formula	space group	system	functional	remark	result	measured
t-HfO2	-	biaxial ε∥ = -1.6%, (001) plane	PBE0@PBE	-	calculated minimum direct energy gap 7.328 eV	unstrained HfO2 (monoclinic, P21/c): smallest direct gap = 5.61 eV (powder, 300 K, diffuse reflectance)
CrFeNiCu	P4mm	-	MACE-MPA-0 (machine-learned potential)	-	lowest optical phonon frequency at Γ (imaginary shown as negative) 122.0 cm⁻¹	-
In5Al3P7As	Cm	+3% biaxial strain in the (001) plane	GGA-PBEsol	-	strain energy 12.27 meV atom⁻¹; mean in-plane stress (negative in compression) 2.700 GPa	-
B5AlN6	R3	-1% uniaxial strain along [0001]	GFN1-xTB (tight binding)	-	strain energy 1.401 meV atom⁻¹; applied uniaxial stress (σ > 0 for tension) -6.697 GPa	-
Cu2Co3	P3m1, #156	biaxial ε∥ = -2%, (0001) plane	MEAM (force field)	-	cell volume per atom 11.2 Å³/atom	-
W7Ta	P2/m, #10	uniaxial strain ∥ [001]: -1.5%	GGA-PBEsol	-	maximum first-shell bond length around tantalum 2.761 Å; average strain perpendicular to the loading direction 0.443 %	-
frankdicksonite (BaF2)	-	-	GGA-PBE	-	G_VRH 23.78 GPa; Hill Young's modulus EH 62.18 GPa; C11 86.69 GPa; C12 37.47 GPa; C44 23.24 GPa	shear modulus = 25.1 GPa (fluorite), Young's modulus = 65 GPa, C11 = 91.1 GPa (single crystal, 300 K), C12 = 41.57 GPa (single crystal, 298 K), C44 = 25.3 GPa (frankdicksonite, single crystal, 298 K)
ordered GaP0.5As0.5	P3m1, #156	-	GFN1-xTB (tight binding)	-	G_VRH 34.14 GPa; Hill Young's modulus EH 86.79 GPa; C11 113.1 GPa; C12 44.76 GPa; C13 29.97 GPa; C33 132.9 GPa	-
Al2AgCo	P4/mmm, #123	uniaxial strain ∥ [001]: +2%	rVV10	-	mean density of states in a window of roughly ±0.2 eV centred on EF 0.316 states/eV per atom; average electron speed at the Fermi level 6.555 10⁵ m/s; spin polarization P close to the Fermi level 16.13 %; maximum local spin moment 0.541 μB	-
Te	Pm-3m, #221	+2% (001) biaxial strain, out-of-plane dimension fixed	LDA	-	mean density of states in a window of roughly ±0.2 eV centred on EF 0.573 states/eV per atom; average electron speed at the Fermi level 15.33 10⁵ m/s; mean in-plane stress (negative in compression) 2.629 GPa	-
ZnPdMn2	P4/mmm, #123	-	SevenNet-l3i5 (machine-learned potential)	doubtful: it relaxed to a cell whose proportions differ from the given one's by over 8%	cell volume per atom 15.0 Å³/atom	-
TaAlBa2O6	P4/mmm, #123	biaxial ε∥ = -1%, (100) plane	HSE06@PBE	-	calculated minimum direct energy gap 3.079 eV	-
InAgTi2	P4mm, #99	uniaxial strain ∥ [100]: -1%	PET-OMat-S (machine-learned potential)	without LO-TO splitting	ω_max(Γ) 271 cm⁻¹	-
CuLaOS	P4/nmm, #129	+2% (001) biaxial strain, out-of-plane dimension fixed	GGA-PBEsol	without LO-TO splitting	ω_max(Γ) 445 cm⁻¹	-
pyrite IrO2	-	biaxial ε∥ = -1%, (111) plane	PET-OMat-S (machine-learned potential)	without LO-TO splitting	ω_max(Γ) 694 cm⁻¹	unstrained IrO2 (rutile, P42/mnm): highest zone-centre phonon = 752 cm⁻¹ (A1g, highest of Raman-active modes only, Raman scattering)
rutile SnO2	-	initial structure: Imma	GGA-PBE	-	bulk modulus B0 172 GPa	bulk modulus = 218 GPa (rutile, K' fixed at 7)
PbCaTe2	P4/mmm, #123	-	optB88-vdW	-	calculated band gap 1.18 eV	-
PbAg2AsI	P3m1, #156	biaxial ε∥ = +1.5%, (0001) plane	MACE-MPA-0 (machine-learned potential)	without LO-TO splitting	ω_max(Γ) 171 cm⁻¹	-
AlGa3B2N6	Cm, #8	pressure: 8 GPa	HSE06@PBE	-	calculated band gap 4.39 eV	-
Sn2Si3	C2/m	+1.2% shear strain between [001] and [010]	r²SCAN	-	calculated band gap 0.41 eV	-
Nb2O5	Pbam	-	GGA-PBE	-	formation energy from the elements -2.66 eV atom⁻¹	Nb2O5 (phase not stated): formation enthalpy = -454.7 kcal/mol (298 K)
Al2CuTi3	P2/m, #10	biaxial ε∥ = +2%, (001) plane	GGA-PBE	-	total magnetic moment per atom 0.06 μB/atom	-
pyrite-type PtP2	Pa-3	+3% biaxial strain in the (001) plane, other dimensions held	r²SCAN	-	me* 0.19 m_e	-
In3P2As	C222, #21	[010] axis strained by +1.5%, remaining dimensions unchanged	GGA-PBE	-	average nearest-neighbor distance 2.613 Å; shortest bond length from In to its first coordination sphere 2.600 Å; maximum first-shell bond length around indium 2.670 Å	-